Calculated properties

1. (1 1 0) KAlTe2 surface (space group I4/mcm): r2SCAN+rVV10 specific surface energy 0.30 J/m2
2. ZrGe2 (space group Fddd): r²SCAN average volume per atom 18.1 Å3/atom [experiment: ZrGe2 (Cmcm): volume = 17.78 Å³/atom (diffraction)]
3. Ni2CoTi3(PO4)6 (space group R3), neutral O vacancy: r2SCAN+U vacancy-induced Δμ_tot 0.00 μB
4. Ag4TeSe5 (space group P-1): r2SCAN+rVV10 B_0 39 GPa
5. Cd2ZnSe3 (space group Imm2): HSE06+D3 average volume per atom 25.7 Å3/atom
6. Co3PbSn5 (space group C2/m), (100) surface: r²SCAN specific surface energy 0.91 J/m2
7. CdSiP2 (space group I-42d): HSE06+D3 computed smallest valence-to-conduction band separation at the same k-point 1.92 eV, computed E_g (with SOC) 1.92 eV, crystal density 4.11 g/cc, energy above the lowest-energy combination of other phases -58 meV atom⁻¹ [experiment: smallest direct gap = 2.65 eV (chalcopyrite, 293 K, thermoreflectance), band gap = 2.34 eV (chalcopyrite, single crystal, 300 K, optical absorption edge), density = 4 g/cm³ (chalcopyrite)]
8. (01-15) TbHf2Co9 surface (space group R-3m): r²SCAN work function Φ 3.85 eV
9. (2 1 3) Ga16Ge8SeS7 surface (space group I-4): r²SCAN specific surface energy 0.78 J/m2
10. Ba3In2O5Cl2 (space group I4/mmm): HSE smallest HSE06 direct gap between the first and second conduction bands near the band edge (up to 5 eV) 1.03 eV
11. Ba4In6O13 (space group Iba2): HSE computed band gap 1.65 eV
12. Hf5AlPb2 (space group I4/mcm): r²SCAN elongation of the equilibrium crystal shape 1.1, particle flatness (Wulff model) 1, surface area fraction of the dominant form on the equilibrium crystal shape 25 %, Wulff-averaged surface energy 1.58 J/m2, E_form (5 nm NP) 0.003 eV/atom, sphericity Ψ of the equilibrium particle shape 0.97
13. Tl8PbSnTe6 (space group I4/m): r2SCAN+rVV10 average volume per atom 32.0 Å3/atom
14. (1 1 0) Hf7Cu10 surface (space group Cmce): r²SCAN specific surface energy 2.10 J/m2
15. Pd5Zn2P (space group Pbam): r²SCAN average volume per atom 14.3 Å3/atom
16. YMgNi2Si2 (space group P-3m1): GGA-PBEsol net magnetic moment μ 0.00 Bohr magnetons per atom
17. Sr17ScCu18P18 (space group P-3m1): r²SCAN formation energy per atom -0.94 eV/atom
18. (1 4 1) Na3AlP2 surface (space group Ibam): r2SCAN+rVV10 specific surface energy 0.61 J/m2
19. YCu2O4 (space group C2/c), (110) surface: r²SCAN (remark: may be polar) specific surface energy 1.54 J/m2
20. (1 -1 1) InGa31O48 surface (space group P1): r²SCAN specific surface energy 1.35 J/m2
21. Zr4NiP (space group I422): r²SCAN Wulff-averaged surface energy 1.88 J/m2, particle flatness (Wulff model) 1.02, elongation of the equilibrium crystal shape 1, sphericity Ψ of the equilibrium particle shape 0.97, E_form (5 nm NP) -0.480 eV/atom
22. (0 1 0) Ba3ZnIn surface (space group Cmcm): RPBE N adsorption energy (RPBE) -0.01 eV
23. TaNb5C4 (space group C2/m), neutral C vacancy (V_{C}): r²SCAN E_vac (most electronegative element) 1.58 eV, vacancy-induced Δμ_tot 0.00 μB
24. Ag3Sb (space group Pmmn): r²SCAN crystal density 9.50 g/cc, energy above the lowest-energy combination of other phases 44 meV atom⁻¹, energy of cohesion 2.74 eV/atom, D(E_F) 0.20 per eV per atom [experiment: Ag3Sb (dyscrasite, Pmm2): density = 9.75 g/cm³ (calculated from X-ray cell)]